cubic perovskite SnCsF3 | HSE | computed min. direct gap: 2.32 eV
InOCl [Pmmn, #59] | HSE06+D3 | computed min. direct gap: 4.38 eV | mass per unit volume: 4.85 g/cm3 | ΔE vs. competing phases: -1 meV/atom [measured: density 4.64 g/cm³]
Hg2Ta2O7 (mercury tantalum oxide) [Imma, #74] | HSE | computed min. direct gap: 2.01 eV | computed electronic band gap Eg with SOC included: 1.98 eV [measured: Hg2Ta2O7 (Fd-3m): band gap 1.8 eV]
litharge (PbO) | HSE06+D3 | computed min. direct gap: 3.31 eV | mass per unit volume: 9.69 g/cm3 | ΔE vs. competing phases: -173 meV/atom [measured: smallest direct gap 2.84 eV (300 K, optical absorption), density 9.3 g/cm³ (litharge (tetragonal))]
ordered Ba0.5Sr0.5As [P-62m, #189] | HSE | computed min. direct gap: 1.29 eV
CsLiHf2S5 (cesium lithium hafnium sulfide) [Cmcm, #63] | HSE | computed min. direct gap: 2.42 eV | computed electronic band gap Eg with SOC included: 2.39 eV
CaBa2O2I2 [I4/mmm, #139] | HSE | computed min. direct gap: 4.49 eV
GeTe [Cmc2_1, #36] | HSE | computed min. direct gap: 0.86 eV
HfRaSeS2 [I4/mcm, #140] | HSE | computed min. direct gap: 1.86 eV
LaP3O9 [C2/c, #15] | HSE | computed min. direct gap: 7.64 eV
SrSn2P2 [R-3m] | HSE | computed min. direct gap: 0.23 eV | mass per unit volume: 4.93 g/cm3 | ΔE vs. competing phases: -10 meV/atom
ordered Hf0.5Ti0.5S2 [P-3m1, #164] | HSE | computed min. direct gap: 1.37 eV
KLaCdO3 (potassium lanthanum cadmium oxide) [R3m, #160] | HSE | computed min. direct gap: 3.01 eV
LiCuI2 (lithium copper iodide) [I-42d, #122] | HSE | computed min. direct gap: 3.72 eV
KHS [P21/m] | HSE | computed min. direct gap: 4.47 eV
AlGaSiO4 [Pna2_1, #33] | HSE | computed min. direct gap: 4.05 eV
pyrochlore Sn2Lu2O7 | HSE | computed min. direct gap: 4.42 eV
KZn(BH4)3 [R3] | HSE | computed min. direct gap: 7.47 eV
ordered Ga0.5Al0.5N [Pna2_1, #33] | HSE | computed min. direct gap: 4.40 eV
Ba2ZnS3 (barium zinc sulfide) [Pnma, #62] | HSE | computed min. direct gap: 2.95 eV [measured: band gap 3.18 eV (powder, optical absorption spectrum)]
H3OPbI3 [R3c, #161] | HSE | computed min. direct gap: 2.72 eV
Ba2PdTiO6 (barium palladium titanium oxide) [P3m1, #156] | HSE | computed min. direct gap: 3.90 eV | mass per unit volume: 5.86 g/cm3 | ΔE vs. competing phases: 50 meV/atom
RbAsF7B [P1, #1] | HSE | computed min. direct gap: 7.82 eV
stillwellite-type SrBPO5 | HSE | computed min. direct gap: 7.43 eV